gold monosulfide in C2/m, no. 12 by N12-SX (remark: doubtful: it includes the strain energy of another functional's geometry) => E − E(P21/c) -73.93 meV atom⁻¹
SnTaVS<sub>6</sub> in P-31c, no. 163 by rev-vdW-DF2 => DOS within ~0.4 eV of E<sub>F</sub> 0.480 states/eV per atom, spin polarisation near the Fermi level 51.19 %, largest single-site spin moment (m<sub>max</sub>) 1.080 μ_B, relative energy E<sub>rel</sub> (reference: P312 ordering) 0.939 meV atom⁻¹
lanthanum zirconium oxide in C2/m, no. 12 by DFT-PBEsol => Hill shear modulus 22.62 GPa, VRH-averaged elastic modulus E 63.06 GPa, VRH Poisson's ratio 0.394, polycrystalline longitudinal sound velocity 5.173 km/s, speed of sound (shear waves, polycrystal) 2.165 km/s; vs experimental value: La2Zr2O7 (Fd-3m): Young's modulus 239 GPa (powder), longitudinal speed of sound 6.371 km/s (polycrystal, 98.75% dense, ultrasonic reflection), transverse speed of sound 3.72 km/s (polycrystal, 98.75% dense, ultrasonic reflection); La2Zr2O7 (pyrochlore, Fd-3m): shear modulus 94.2 GPa (ceramic, 298 K, fully dense value, ultrasonic pulse-echo), Poisson's ratio 0.268 (298 K, ultrasonic pulse-echo)
ScBiO<sub>4</sub> in Cmmm, no. 65, (010) in-plane biaxial strain of +1% by MACE-MPA-0 (machine-learned potential) => atomic volume 13.7 Å3/atom
Ge<sub>2</sub>SnS<sub>3</sub> in P-3m1, no. 164 by PET-OMAD-S (machine-learned potential) => atomic volume 20.5 Å3/atom
Fe<sub>2</sub>WCSn in P4/mmm, no. 123 by DFT-HSE06 => total magnetic moment per atom 0.82 Bohr magnetons per atom
Mg2SnSe4 in Cmc21 by MACE-MPA-0 (machine-learned potential) => K<sub>0</sub> 36 GPa
eta-AuSn<sub>4</sub> in Ccce, no. 68, (001) in-plane biaxial strain of -1% by PET-MAD-S 1.6 (machine-learned potential) => E<sub>strained</sub> − E<sub>unstrained</sub> 1.337 meV atom⁻¹, average in-plane stress (tensile positive) -0.846 GPa
barium tetragermanate in P321, no. 150, (11-20) in-plane biaxial strain of -0.8% by DFT-r2SCAN => lattice parameter along the a axis 11.60 Å, c lattice constant 4.717 Å, mass per unit volume 5.145 g/cc, nearest-neighbor distance averaged over all atoms 1.827 Å, min. Ge–1NN distance 1.737 Å, longest Ge bond length in the first coordination shell 1.901 Å; vs experimental value: unstrained BaGe4O9 (P321): a = 11.61, c = 4.74 Å (X-ray powder diffraction); unstrained BaGe4O9 (hexagonal): density 5.09 g/cm³
ZnHfO<sub>3</sub> in I4/mcm, no. 140 by DFT-HSE06 => calculated VBM–CBM gap 2.15 eV
BiSO in I4/mmm by SevenNet-0 (machine-learned potential) (remark: without LO-TO splitting) => highest optical phonon frequency at Γ 446 cm^-1
CsKTeF6 in P312, +3.6% shear strain between [0001] and [11-20] by DFT-PBEsol => absorption edge at α = 10 μm⁻¹ 4.295 eV, spectral reflectance at 589 nm 5.592 %, refractive index at 589 nm 1.619, imaginary part of the refractive index at 589 nm 0.000, refractive index at 193 nm 1.639, imaginary part of the refractive index at 193 nm 0.001